Simulation summary

* ordered SrSn₂Te₂.₅S₀.₅ (space group C2/m): r2SCAN atomic volume 33 Å³ per atom
* BaMgYWO6 (space group Cm): MACE-MPA-0 (machine-learned potential) atomic volume 14 Å³ per atom
* Ni₆Zr₂HfSc₃ (space group C2/m): HISS atomic volume 16 Å³ per atom
* ordered Ba₂.₅Ca₀.₅GaO (space group I4/mmm): r²SCAN+D4 atomic volume 30 Å³ per atom
* WTaSe₃Te (space group P3m1), +3% biaxial strain in the (0001) plane: r²SCAN+rVV10 atomic volume 24 Å³ per atom
* ScSbSe₃ (space group P2₁/m): LDA (remark: doubtful: it relaxed to a cell whose proportions differ from the given one's by over 8%) atomic volume 25 Å³ per atom
* CdZn₅MgO₇ (space group Cm): r2SCAN atomic volume 12 Å³ per atom
* MgHgSe2 (space group P-4m2): r2SCAN atomic volume 28 Å³ per atom
* Sr₂SiN₂F₂ (space group P-3m1): r2SCAN atomic volume 18 Å³ per atom
* Fe₂MnSi (space group Fm-3m): LDA atomic volume 10 Å³ per atom [experiment: volume 10.92 Å³/atom (diffraction)]
* AlLaO₃ (space group Imma): PET-OMat-S (machine-learned potential) atomic volume 11 Å³ per atom [experiment: AlLaO3 (Pm-3m): volume 11.08 Å³/atom (diffraction)]
* Cd₂CaSb₂ (space group P-3m1), at 6 GPa: r2SCAN atomic volume 26 Å³ per atom [experiment: Cd2CaSb2 (P-3m1) at ambient pressure: volume 28.44 Å³/atom (diffraction)]